First-principles data

PBE+D3(BJ) run on MgSiAs2 (Pna21) finished: mean atomic volume = 23.5 A^3/atom
PBE run on Sc4InN5 (No. 166), +0.8% biaxial strain in the (0001) plane finished: lattice parameter a = 3.256 angstrom, unit-cell parameter c = 39.13 angstrom, mass density = 5.055 g/cc, mean nearest-neighbour (NN) spacing = 2.277 angstrom, shortest In–X distance (X in the first shell) = 2.337 angstrom, distance from In to its farthest first-shell neighbor = 2.337 angstrom
PBE run on InGaSe2 (No. 123) finished: DOS near EF (about ±0.2 eV) = 0.424 states/eV per atom
r2SCANh run on Zn2SeTe (P3m1) finished: calculated VBM–CBM gap = 1.50 eV [lab value: ZnSe0.5Te0.5 (alloy, F-43m): band gap 2.3 eV]
PBEsol run on NaCrO2 (C2/m) finished: mass density = 4.444 g/cc, mean nearest-neighbour (NN) spacing = 2.084 angstrom, lattice parameter a = 5.045 angstrom, lattice parameter b = 2.981 angstrom, unit-cell parameter c = 5.593 angstrom, angle β between the conventional lattice vectors a and c = 108.1 °
PBEsol run on Sn3Ge3Si6N16 (No. 1), -2.25% biaxial strain in the (010) plane, other dimensions held finished: strain-induced change in total energy = 19.18 meV/atom, mean in-plane stress σ∥ (positive = tensile) = -10.73 GPa
PET-OMAD-S (machine-learned potential) run on LuGaO3 (P63/mmc), +1% biaxial strain in the (0001) plane, other dimensions held finished: strain-induced change in total energy = 2.856 meV/atom, mean in-plane stress σ∥ (positive = tensile) = 3.561 GPa
PBEsol run on MnNiF4 (No. 65) finished: mean atomic volume = 11.8 A^3/atom
PBE run on Laves phase KBi2 (remark: doubtful: it includes the strain energy of another functional's geometry) finished: ΔHf = -0.28 eV per atom
LDA run on NaMoS3 (No. 221), at 6 GPa finished: mean atomic volume = 19.1 A^3/atom
SCAN run on Hf3TiN4 (No. 166), +2.4% biaxial strain in the (10-10) plane finished: DOS near EF (about ±0.2 eV) = 0.333 states/eV per atom
PBE run on rock-salt cesium fluoride (No. 225) finished: bulk elastic modulus = 21 GPa [lab value: bulk modulus 23.5 GPa (NaCl structure, 298 K, adiabatic)]
r2SCAN+D3(BJ) run on W4S5Se3 (No. 6) finished: lattice parameter a = 5.567 angstrom, lattice parameter b = 3.217 angstrom, unit-cell parameter c = 12.71 angstrom, mass density = 8.259 g/cc, mean nearest-neighbour (NN) spacing = 2.434 angstrom, angle β between the conventional lattice vectors a and c = 90.43 °
PET-OMat-S (machine-learned potential) run on ZrTa5C6 (No. 164), +1% uniaxial strain along [11-20] finished: mean atomic volume = 11.5 A^3/atom
rVV10 run on ScB3P4 (Amm2) finished: DOS near EF (about ±0.4 eV) = 0.237 states/eV per atom
PBE run on MgHgS2 (No. 160), on the lattice of MgCdS2 finished: softest optical mode frequency at q = 0 (negative if unstable) = 44.64 cm-1
PBE run on B2NAs (No. 8), on the lattice of B2NP finished: DOS near EF (about ±0.2 eV) = 0.158 states/eV per atom, Fermi-surface average of vF = 5.567 10⁵ m/s
PBE+U run on LiAgNiF4 (No. 91) finished: lattice parameter a = 6.412 angstrom, unit-cell parameter c = 8.989 angstrom
LDA run on W4GaS8 (No. 216) (remark: doubtful: the average over energy may be far from the value at the Fermi level itself, and can even change the other way) finished: DOS near EF (about ±0.4 eV) = 0.374 states/eV per atom
LDA run on RhCu3Al8 (C2), +1.2% biaxial strain in the (001) plane finished: distance from Al to its farthest first-shell neighbor = 3.249 angstrom, strain perpendicular to the (001) plane = -1.654 %
PBEsol run on YScAlN3 (Imm2) (remark: without LO-TO splitting) finished: highest optical phonon frequency at Γ = 604 cm-1
r2SCAN+rVV10 run on TaSn2S4Se2 (No. 156) finished: DOS near EF (about ±0.2 eV) = 0.247 states/eV per atom
PET-MAD-S 1.6 (machine-learned potential) run on Sc2O3 (scandia) (No. 167) finished: bulk elastic modulus = 181 GPa [lab value: Sc2O3 (Ia-3): bulk modulus 198 GPa (single crystal, equation of state)]
WC run on PbCaZr2O6 (No. 121) (remark: doubtful) finished: average electron effective mass = 0.50 m₀